crystal & symmetry & observed & theory & remark & computed energy band gap [eV] \\
\hline
AcNbO4 & I41/a & - & an optimally tuned hybrid with spin-orbit coupling & - & 6.73 \\
Ag24Sb7SiS32 & Cm & - & r²SCANh & - & 0.00 \\
BaNd2O4 & Pnma & - & HSE06 & 4f levels left out & 4.54 \\
NaNbO3 & Pna21 & NaNbO3 (Pbcm): optical gap 3.5 eV (at an unstated temperature, by electron energy-loss spectroscopy, on a polycrystal) & HSE06 & - & 3.88 \\
Lu2O2S & P-3m1 & optical gap 4.48 eV (at an unstated temperature, by diffuse reflectance, on a powder) & HSE06 & - & 4.19 \\
Cd7P10 & Fdd2 & - & HSE06 & - & 1.76 \\
Pb11CuSn4Te16 & P1 & - & HSEsol & - & 0.00 \\
Cs2LiGaP2 & Ibam & - & r²SCAN+rVV10 & - & 1.59 \\
SrAl3Si & I4mm & - & r²SCAN & - & 0.00 \\
Bi4MgTe7 & P-3m1 & - & HSE06 & - & 0.98 \\
NiPdTe & Pnma & - & r²SCAN & - & 0.00 \\
Pr4Mg5Ge6 & Cmc21 & - & HSE06 & 4f levels left out & 0.00 \\